{"formula": "half-Heusler TiIrAs", "sg": "F-43m", "case": "at 2 GPa", "xc": "PET-OMAD-S (machine-learned potential)", "remark": "without LO-TO splitting", "highest zone-center phonon frequency [cm-1]": 258}
{"formula": "rhombohedral Mg4LiAg2", "sg": "R-3m", "xc": "r2SCAN", "phonon-limited resistivity at 300 K [μΩ cm]": 7}
{"formula": "monoclinic Pb2HgO2Cl2", "sg": "C2/m", "xc": "PBEsol", "volume [Å³/atom]": 22}
{"formula": "tetragonal BaCa2PBi", "sg": "P4mm", "xc": "vdW-DF3-opt2", "calculated band gap [eV]": 1.2}
{"formula": "LaTiCu2Ga", "sg": "I-4m2", "xc": "PBEsol", "remark": "doubtful", "resistivity from phonons at 300 K (in the basal plane) [μΩ cm]": 83.15, "resistivity from phonons at 300 K (along c) [μΩ cm]": 97.56, "electron-phonon coupling constant λ": 0.324, "electrons' mean free path at 300 K [nm]": 2.985}
{"formula": "tetragonal MnAg2AuS4", "sg": "I-42m", "xc": "LDA", "net magnetic moment [μB/atom]": 0.2}
{"formula": "orthorhombic ZrZnAl2", "sg": "Cmmm", "xc": "PBEsol", "calculated band gap [eV]": 0.0}
{"formula": "orthorhombic CrB4", "sg": "Immm", "case": "+0.8% uniaxial strain along [100]", "xc": "HSE06", "volume [Å³/atom]": 7, "observed": "unstrained CrB4 (Immm): volume 7.48 Å³/atom (293 K, diffraction)"}
{"formula": "half-Heusler TiCoSb", "sg": "F-43m", "case": "-2% uniaxial strain along [110]", "xc": "rSCAN", "calculated smallest direct gap [eV]": 1.828}
{"formula": "tetragonal La2Sb", "sg": "P4/nmm", "xc": "HSE06", "formation energy [eV/atom]": -1.0, "observed": "La2Sb (I4/mmm): formation enthalpy -293.8 kJ/mol (300 K, direct-reaction isoperibol calorimetry)"}
{"formula": "tetragonal Mg2SnGeAs4", "sg": "I-4", "xc": "PBEsol", "hole mass (harmonic mean over directions) [m_e]": 0.133, "shear modulus (Hill average) [GPa]": 23.06, "Young's modulus (Hill average) [GPa]": 60.55, "highest zone-centre vibration of the computed cell [cm⁻¹]": 292.4, "energy of mixing from MgGeAs2 and MgSnAs2 in the I-42d structure [meV/atom]": 3.183, "Poisson's ratio (Hill average)": 0.313}
{"formula": "tetragonal MgScNO", "sg": "P4/mmm", "case": "+1.2% uniaxial strain along [001]", "xc": "LDA", "energy relative to the unstrained cell [meV/atom]": 1.413, "uniaxial stress, positive in tension [GPa]": 3.833}